{"compound": "tetragonal chromium molybdenum oxide (CrMoO₆)", "space_group": "#123", "system": "under 2.5 GPa pressure", "method": "DFT-PBEsol", "volume [Å³/atom]": 12.5}
{"compound": "L12 TiAl₃", "system": "uniaxially strained by -3% along [110]", "method": "hybrid DFT (HSE06)", "volume [Å³/atom]": 15.2}
{"compound": "rhombohedral Al1 In4 N1 Sb4", "space_group": "#160", "method": "PET-OMAD-S (machine-learned potential)", "volume [Å³/atom]": 29.2}
{"compound": "monoclinic Ag₄CuNiSn₂ intermetallic", "space_group": "#6", "system": "uniaxially strained by +1% along [100]", "method": "PET-OMat-S (machine-learned potential)", "volume [Å³/atom]": 17.7}
{"compound": "TaCo2", "space_group": "Fd-3m", "system": "+1.5% biaxial strain in the (001) plane", "method": "AM05", "volume [Å³/atom]": 12.3, "experiment": "unstrained TaCo2 (Fd-3m): volume = 12.59 Å³/atom (diffraction)"}
{"compound": "C12H4I4O2S4", "space_group": "P-1", "method": "optPBE-vdW", "volume [Å³/atom]": 17.7, "experiment": "volume = 17.76 Å³/atom (300 K, diffraction)"}
{"compound": "orthorhombic scandium indium gallium nitride (Sc₂InGaN₄)", "space_group": "#46", "system": "under 7.5 GPa pressure", "method": "PET-MAD-S 1.6+D3(BJ) (machine-learned potential)", "volume [Å³/atom]": 13.2}
{"compound": "tetragonal rubidium potassium cadmium oxide (RbKCdO₂)", "space_group": "#107", "system": "biaxially strained by +1.5% in the (001) plane", "method": "revTPSS", "volume [Å³/atom]": 24.1}
{"compound": "orthorhombic ScAgZn₆ intermetallic", "space_group": "#65", "system": "ordered variant in P4/mmm", "method": "DFT (r2SCAN)", "volume [Å³/atom]": 15.6}
{"compound": "CrSi2-type WAl₂", "system": "under 6 GPa pressure", "method": "DFT-PBEsol", "volume [Å³/atom]": 14.6}
{"compound": "cubic Ti₆RhPd intermetallic", "space_group": "#200", "method": "DFT-PBEsol", "volume [Å³/atom]": 15.4}
{"compound": "Na2La2SbCl5", "space_group": "I4/mmm", "method": "PET-OMat-S+D3(BJ) (machine-learned potential)", "volume [Å³/atom]": 33.4}
{"compound": "cubic cadmium magnesium oxide (Cd₃MgO)", "space_group": "#221", "method": "HSEsol+SOC", "volume [Å³/atom]": 19.5}
{"compound": "orthorhombic Cu3 Ni1 S2 Se2", "space_group": "#35", "method": "optB88-vdW", "volume [Å³/atom]": 19.1}
{"compound": "orthorhombic Cu2 S2 Se2 Si1 Zn1", "space_group": "#42", "system": "under 8 GPa pressure", "method": "DFT-PBEsol", "volume [Å³/atom]": 17.7}
{"compound": "cubic strontium uranium magnesium oxide (Sr₂UMgO₆)", "space_group": "#225", "method": "DFT-PBEsol", "volume [Å³/atom]": 13.8}
{"compound": "C18H16O4S2", "space_group": "P21/c", "method": "HSE06+D3", "volume [Å³/atom]": 10.1, "experiment": "volume = 10.39 Å³/atom (293 K, diffraction)"}
{"compound": "monoclinic Hg5 S4 Se1 Te1 Zn1", "space_group": "#6", "system": "under 0.5 GPa pressure", "method": "PET-MAD-S 1.6 (machine-learned potential)", "volume [Å³/atom]": 26.7}
{"compound": "NbMo3Se5Te3", "space_group": "P3m1", "method": "r²SCAN+D3(BJ)", "volume [Å³/atom]": 22.6}
{"compound": "tetragonal rubidium manganese antimonide (RbMnSb)", "space_group": "#129", "method": "DFT-PBEsol", "volume [Å³/atom]": 29.7, "experiment": "volume = 31.60 Å³/atom (diffraction)"}
{"compound": "Sc3IrO6", "space_group": "R-3", "system": "+1% biaxial strain in the (0001) plane", "method": "SevenNet-l3i5 (machine-learned potential)", "volume [Å³/atom]": 12.2}
{"compound": "monoclinic iron nickel selenide (FeNiSe₄)", "space_group": "#14", "method": "PET-OMat-S (machine-learned potential)", "volume [Å³/atom]": 16.8}
{"compound": "cubic AgPd₂Zn intermetallic", "space_group": "#225", "method": "SCAN", "volume [Å³/atom]": 15.0}
{"compound": "Ti5Mo4Ir", "space_group": "P4/mmm", "method": "PET-OMAD-S (machine-learned potential)", "volume [Å³/atom]": 15.1}